First-principles data

PdTe2 in P-3m1, at 2 GPa | GGA-PBEsol | ρ$_{ab}$ (phonon-limited, 300 K) 14.60 μΩ·cm | phonon resistivity ρ$_{ph}$ parallel to c at room temperature 17.50 μΩ·cm | λ$_{e}$-ph 0.483 | mean free path l$_{e}$ of conduction electrons at room temperature 8.825 nm [measured: PdTe2 (CdI2 type, P-3m1) at ambient pressure: resistivity 60 μΩ cm (ceramic, 300 K, electrical resistivity); PdTe2 (P-3m1) at ambient pressure: electron–phonon coupling constant 0.59 (polycrystal, by McMillan's formula, McMillan formula with mu* = 0.13); PdTe2 (layered transition metal dichalcogenide, P-3m1) at ambient pressure: resistivity 44 μΩ cm (single crystal, in the basal plane, 295 K, four-point resistivity)]